Calculated properties

As measured, unstrained AgAlO2 (P63/mmc) has a volume of 11.09 Å³/atom (diffraction). Within hybrid DFT (HSE06), delafossite AgAlO2 (R-3m) (ε_biax = +2.4% in the (10-10) plane) is found to have a volume of 11.4 Å³/atom.
CaSnTe2 (R-3m) was studied in DFT (LDA), where its calculated band gap equals 1.00 eV.
Within DFT-PBEsol, ilmenite ZnSnO3 (ε_biax = +3% in the (0001) plane) (remark: doubtful) is found to have a mean clamped-ion dielectric constant of 5.166 and an orientationally averaged refractive index in the long-wavelength limit of 2.273.
Cs2KRbPt2C4 (Cm) (-2% biaxial strain in the (010) plane) was studied in DFT (r2SCAN), where its E_strained − E_unstrained equals 11.97 meV per atom and its average in-plane stress (σ_xx + σ_yy)/2 (tensile > 0) equals -3.634 GPa.